Calculated properties

| Compound | Space group | Case | Method | Remark | Result | measured |
|---|---|---|---|---|---|---|
| SbO₂ | #136 | - | PW91 | - | average DOS within approximately ±0.2 eV of the Fermi level 0.337 states/eV per atom; energy per atom referenced to the C2/c structure 120.4 meV per atom | - |
| FeCoPt₂ | #47 | - | SevenNet-0 (machine-learned potential) | - | G_H 66.76 GPa; E_Hill 181.7 GPa; Poisson's ratio from the Hill-averaged bulk and shear moduli 0.361; polycrystalline P-wave velocity 4.449 km/s; transverse sound velocity v_t of the polycrystalline aggregate 2.075 km/s; elastic-constant Debye temperature T_D 292.0 K | - |
| ScBiFe₂O₆ | #146 | without spin polarization | WC | doubtful: it includes the strain energy of another functional's geometry | energy relative to the ferromagnetically initialized state 351.8 meV per Fe atom | - |
| delta-VN | - | - | PBE | - | heat of formation -1.0 eV/atom | formation enthalpy -217.2 kJ/mol (298 K) |
| Ga₂InN₃ | #164 | - | HSEsol | - | calculated smallest valence-to-conduction band gap at the same k-point 2.525 eV | - |
| ZrWO₄ | #123 | - | PBEsol | - | calculated bandgap energy 0.0 eV | - |
| ScAlN2 | Pna21 | - | PBE | - | cell volume per atom 12 Å^3/atom | - |
| ε-TiH₂ | - | (001) in-plane biaxial strain of +1.6% | r2SCAN | - | (001) out-of-plane strain -1.738 % | - |
| WTaSe3Te | P3m1 | +2.4% biaxial strain in the (0001) plane, other dimensions held | rev-vdW-DF2 | - | nearest-neighbor distance averaged over all atoms 2.628 Å; d_min(Se–first shell) 2.578 Å; largest Se–ligand distance in the first coordination shell 2.623 Å | - |
| In₂Al₂As₃Bi | #6 | - | PBEsol+D3(BJ) | - | heat of formation -0.1 eV/atom | - |
| InB₅N₄P₂ | #156 | - | r2SCAN+D3(BJ) | - | average DOS within approximately ±0.4 eV of the Fermi level 0.239 states/eV per atom | - |
| PbSiCTe | #160 | - | optB88-vdW | doubtful: it includes the strain energy of another functional's geometry | heat of formation 0.6 eV/atom | - |
| BiTaO4 | Cmmm | - | PBE | - | cell volume per atom 15 Å^3/atom | BiTaO4 (Pnna): volume 13.72 Å³/atom (diffraction) |
| V₃AgZn₈ | #123 | - | MACE-MPA-0 (machine-learned potential) | - | minimum optical phonon frequency ω_min at the Γ point (imaginary modes negative) 83.18 cm⁻¹ | - |
| GeTiO₃ | #38 | - | MACE-MPA-0 (machine-learned potential) | - | cell volume per atom 13 Å^3/atom | - |
| WMo₃S₈ | #187 | (0001) in-plane biaxial strain of -1.6% | rVV10 | - | cell volume per atom 18 Å^3/atom | - |
| InGa₂Sb₃ | #44 | - | PET-MAD-S 1.6 (machine-learned potential) | - | elastic-constant Debye temperature T_D 227.3 K | - |
| MnRu₃ | #123 | in the MnFe₃ lattice | PBE | - | average DOS within approximately ±0.2 eV of the Fermi level 1.140 states/eV per atom; average Fermi velocity 3.488 10⁵ m/s; spin polarization ratio near the Fermi energy 15.86 %; maximum spin magnetic moment on a single atom 1.840 μB | - |
| ScBN₂ | #156 | - | PBE | without LO-TO splitting | top zone-centre optical mode 1062 cm⁻¹ | - |
| Ba3SrTa2O9 | P-3m1 | - | PBEsol | - | heat of formation -3.1 eV/atom | - |
| In₈GeSiO₁₆ | #2 | at p = 4 GPa | PBEsol | doubtful | hole effective mass (harmonic mean over directions) 4.941 m_0 | - |
| Mg₈S₄Se₃Te | #156 | (0001)-plane biaxial strain: +2.25%, cell clamped out of plane | HSE06@PBE | - | calculated smallest valence-to-conduction band gap at the same k-point 2.015 eV | - |
| CdZnH₂F₂ | #65 | - | PBEsol | - | density 5.240 g/cm^3; nearest-neighbor distance averaged over all atoms 1.890 Å; unit cell dimension a 5.982 Å; b-axis lattice constant 7.300 Å; cell length c 3.161 Å; mean Cd-site bond distance (CN = 6) 2.167 Å | - |
| NaLiBa₂As₂ | #189 | (10-10) in-plane biaxial strain of +3% | CHGNet 0.3.0 (machine-learned potential) | - | cell volume per atom 30 Å^3/atom | - |
| Al₃As₂Sb | #156 | (0001) in-plane biaxial strain of -0.5% | PBEsol | - | cell volume per atom 25 Å^3/atom | - |
| Pb | #141 | - | PBEsol | - | average DOS within approximately ±0.2 eV of the Fermi level 0.581 states/eV per atom; average Fermi velocity 12.29 10⁵ m/s | - |
| Fe₂CoPt | #38 | - | MACE-MPA-0 (machine-learned potential) | without LO-TO splitting | top zone-centre optical mode 240 cm⁻¹ | - |
| YSc₃AlN₅ | #107 | - | B3LYP | - | calculated smallest valence-to-conduction band gap at the same k-point 1.607 eV | - |
| LiCa₂In | #225 | - | PBEsol | - | calculated bandgap energy 0.0 eV | - |
| brunogeierite (GeFe₂O₄) | - | - | PBEsol | - | cell volume per atom 10 Å^3/atom | volume 10.63 Å³/atom (diffraction) |
| SrCa₂F₆ | #164 | (0001) in-plane biaxial strain of -3.6% | GW (G₀W₀@PBE) | - | calculated bandgap energy 10.5 eV | - |
| NbRu₂Ti | #225 | - | PET-MAD-S 1.6 (machine-learned potential) | - | heat of formation -0.6 eV/atom | - |